Within DFT-r2SCAN, lead metastannate (PbSnO3) (R3c) is found to have a total magnetic moment per atom of 0.00 μB/atom. Gd2Pt12B5 (P1) was studied in DFT-r2SCAN (remark: the magnetic order is undecided), where its largest atomic magnetic moment equals 6.99 μB and its lowest energy among non-FM spin configurations, referenced to FM equals -2 meV per magnetic atom. Within DFT-HSE06, α-lithium gallate (R-3m) is found to have a calculated VBM–CBM gap of 5.93 eV. Experimentally, LiGaO2 (Pna21) has an optical gap of 5.6 eV (at an unstated temperature, on a sample made by ion exchange). Within DFT-r2SCAN, CuPtSc (Cmcm) is found to have a ΔEf of -0.86 eV/atom. Within DFT-r2SCAN, BeRh2Sc (P4/mmm) is found to have a ΔEf of -0.78 eV/atom. the rock-salt niobium carbide(100) surface was studied in DFT-r2SCAN, where its ΔE_ads of undissociated H2 at the r²SCAN level equals -0.10 eV. CeMnO3 (Pnma) was studied in DFT-r2SCAN, where its total magnetic moment per atom equals 1.00 μB/atom. FeCsO2 (Pnma) was studied in r2SCAN+U+rVV10, where its total magnetic moment per atom equals 0.00 μB/atom.